{"compound": "ordered Sc0.625Al0.375N", "space_group": "Pm", "method": "PBE", "lattice constant a [Å]": 5.360, "lattice constant b [Å]": 3.090, "lattice constant c [Å]": 10.21, "density [g/cm³]": 4.163, "mean distance to the nearest neighbour [Å]": 2.138, "β of the conventional cell [°]": 99.92}
{"compound": "ordered ZnS0.75Se0.25", "space_group": "P3m1", "method": "PBE", "lattice constant a [Å]": 3.896, "lattice constant c [Å]": 25.49, "density [g/cm³]": 4.328, "mean distance to the nearest neighbour [Å]": 2.368, "shortest distance from Zn to its first shell of neighbours [Å]": 2.350, "longest distance from Zn to its first shell of neighbours [Å]": 2.476}
{"compound": "Al1 Nb2 O8 Sc1", "space_group": "C222", "system": "+1.2% (010) biaxial strain", "method": "r²SCAN", "lattice constant a [Å]": 5.535, "lattice constant b [Å]": 9.691, "lattice constant c [Å]": 5.547, "density [g/cm³]": 4.306, "mean distance to the nearest neighbour [Å]": 1.966, "shortest distance from Sc to its first shell of neighbours [Å]": 2.099}
{"compound": "Mg2CoVO6", "space_group": "P21/m", "method": "PBE+U", "lattice constant a [Å]": 4.967, "lattice constant b [Å]": 7.274, "lattice constant c [Å]": 5.186, "β of the conventional cell [°]": 90.60}
{"compound": "WMo", "space_group": "Imma", "system": "-1.2% uniaxial strain along [010]", "method": "PBEsol", "lattice constant a [Å]": 3.153, "lattice constant b [Å]": 4.394, "lattice constant c [Å]": 8.927, "density [g/cm³]": 15.03, "mean distance to the nearest neighbour [Å]": 2.704, "shortest distance from W to its first shell of neighbours [Å]": 2.704}
{"compound": "LiCuO2", "space_group": "C2/m", "method": "PBEsol", "lattice constant a [Å]": 5.728, "lattice constant b [Å]": 2.701, "lattice constant c [Å]": 5.508, "density [g/cm³]": 4.581, "mean distance to the nearest neighbour [Å]": 1.897, "β of the conventional cell [°]": 119.3}
{"compound": "O5 Ta2", "space_group": "Pmm2", "expt.": "O5 Ta2 (β, orthorhombic): density = 8.18 g/cm³", "method": "PBEsol", "lattice constant a [Å]": 3.835, "lattice constant b [Å]": 7.309, "lattice constant c [Å]": 6.189, "density [g/cm³]": 8.460, "mean distance to the nearest neighbour [Å]": 1.934}
{"compound": "N6 Nb1 Ta4 V1", "space_group": "P-6", "system": "at 5 GPa", "method": "r²SCAN", "lattice constant a [Å]": 5.145, "lattice constant c [Å]": 5.720, "density [g/cm³]": 12.05, "mean distance to the nearest neighbour [Å]": 2.060, "shortest distance from V to its first shell of neighbours [Å]": 2.112, "longest distance from V to its first shell of neighbours [Å]": 2.112}
{"compound": "LiSrGaP2", "space_group": "I-4m2", "system": "+2% uniaxial strain along [110]", "method": "PBEsol", "lattice constant a [Å]": 3.915, "lattice constant c [Å]": 12.67, "density [g/cm³]": 3.872, "mean distance to the nearest neighbour [Å]": 2.603, "shortest distance from Sr to its first shell of neighbours [Å]": 3.212, "longest distance from Sr to its first shell of neighbours [Å]": 3.277}
{"compound": "NbMoN2", "space_group": "Cm", "system": "+1% biaxial strain in the (001) plane", "method": "PBEsol", "lattice constant a [Å]": 12.57, "lattice constant b [Å]": 2.907, "lattice constant c [Å]": 7.539, "density [g/cm³]": 8.734, "mean distance to the nearest neighbour [Å]": 2.176, "shortest distance from Nb to its first shell of neighbours [Å]": 2.171}
{"compound": "Hf1 O4 W1", "space_group": "P4/mmm", "system": "-1.5% uniaxial strain parallel to [001]", "method": "PBEsol", "lattice constant a [Å]": 3.550, "lattice constant c [Å]": 4.794, "density [g/cm³]": 11.72, "mean distance to the nearest neighbour [Å]": 2.125, "shortest distance from Hf to its first shell of neighbours [Å]": 2.168, "longest distance from Hf to its first shell of neighbours [Å]": 2.168}
{"compound": "Ba2 Ca1 Nb3 O9", "space_group": "Cmmm", "system": "-1% uniaxial strain parallel to [100]", "method": "PBEsol", "lattice constant a [Å]": 5.672, "lattice constant b [Å]": 17.21, "lattice constant c [Å]": 4.045, "density [g/cm³]": 6.204, "mean distance to the nearest neighbour [Å]": 2.178, "shortest distance from Ba to its first shell of neighbours [Å]": 2.836}
{"compound": "Ag1 Cr1 F3", "space_group": "I4/mcm", "system": "spin-paired calculation", "method": "PBEsol", "lattice constant a [Å]": 5.528, "lattice constant c [Å]": 7.818, "density [g/cm³]": 6.029, "mean distance to the nearest neighbour [Å]": 2.091}
{"compound": "Ba3TaTi2O9", "space_group": "P4/mmm", "system": "+1% uniaxial strain along [110]", "method": "PBE", "lattice constant a [Å]": 4.083, "lattice constant c [Å]": 12.26, "density [g/cm³]": 6.766, "mean distance to the nearest neighbour [Å]": 2.174, "shortest distance from Ba to its first shell of neighbours [Å]": 2.795, "longest distance from Ba to its first shell of neighbours [Å]": 2.993}
{"compound": "ordered YTa0.5Nb0.5O4", "space_group": "Immm", "method": "PBE", "lattice constant a [Å]": 6.484, "lattice constant b [Å]": 6.954, "lattice constant c [Å]": 7.186, "density [g/cm³]": 5.942, "mean distance to the nearest neighbour [Å]": 2.033, "shortest distance from Ta to its first shell of neighbours [Å]": 1.965}
{"compound": "Si4C3Ge", "space_group": "P3m1", "method": "rev-vdW-DF2", "lattice constant a [Å]": 3.046, "lattice constant c [Å]": 13.28, "density [g/cm³]": 3.439, "mean distance to the nearest neighbour [Å]": 1.956}
{"compound": "MoSi7C8", "space_group": "R3m", "method": "PBE", "lattice constant a [Å]": 3.101, "lattice constant c [Å]": 62.25, "density [g/cm³]": 3.733, "mean distance to the nearest neighbour [Å]": 1.903, "shortest distance from Si to its first shell of neighbours [Å]": 1.892, "longest distance from Si to its first shell of neighbours [Å]": 1.917}
{"compound": "ordered Ta0.25Nb0.75N", "space_group": "Cmmm", "method": "PBE", "lattice constant a [Å]": 6.259, "lattice constant b [Å]": 8.846, "lattice constant c [Å]": 3.120, "density [g/cm³]": 9.914, "mean distance to the nearest neighbour [Å]": 2.198}
{"compound": "ordered ZnSe0.5Te0.5", "space_group": "R3m", "method": "r²SCAN", "lattice constant a [Å]": 4.171, "lattice constant c [Å]": 20.41, "density [g/cm³]": 5.465, "mean distance to the nearest neighbour [Å]": 2.504}
{"compound": "Nb1 O4 Sc1", "space_group": "P-4m2", "method": "PBEsol", "lattice constant a [Å]": 3.474, "lattice constant c [Å]": 5.151, "density [g/cm³]": 5.391, "mean distance to the nearest neighbour [Å]": 2.001, "shortest distance from O to its first shell of neighbours [Å]": 1.962, "longest distance from O to its first shell of neighbours [Å]": 2.039}
{"compound": "ordered Ba0.5Sr0.5ZrO3", "space_group": "Cmcm", "system": "+0.8% (001) biaxial strain", "method": "r²SCAN", "lattice constant a [Å]": 8.369, "lattice constant b [Å]": 8.433, "lattice constant c [Å]": 8.266, "density [g/cm³]": 5.731, "mean distance to the nearest neighbour [Å]": 2.231, "shortest distance from O to its first shell of neighbours [Å]": 2.096}
{"compound": "Co2 P2 Sr1", "space_group": "I4/mmm", "system": "-0.8% uniaxial strain parallel to [001]", "expt.": "unstrained Co2 P2 Sr1 (I4/mmm): a = 3.794, c = 11.61 Å (diffraction)", "method": "PBEsol", "lattice constant a [Å]": 3.729, "lattice constant c [Å]": 11.36, "density [g/cm³]": 5.625, "mean distance to the nearest neighbour [Å]": 2.377, "shortest distance from Co to its first shell of neighbours [Å]": 2.187, "longest distance from Co to its first shell of neighbours [Å]": 2.187}
{"compound": "rutile MoO2", "space_group": "P4_2/mnm", "system": "starting from the rutile prototype", "expt.": "a = 4.847, c = 2.814 Å (diffraction); MoO2 (P21/c): density = 6.47 g/cm³ (given as specific gravity)", "method": "PBE", "lattice constant a [Å]": 4.670, "lattice constant c [Å]": 3.200, "density [g/cm³]": 6.088, "mean distance to the nearest neighbour [Å]": 2.013, "shortest distance from Mo to another atom [Å]": 2.013}
{"compound": "YSc4N5", "space_group": "I4/mmm", "method": "r²SCAN", "lattice constant a [Å]": 3.254, "lattice constant c [Å]": 22.88, "density [g/cm³]": 4.646, "mean distance to the nearest neighbour [Å]": 2.222}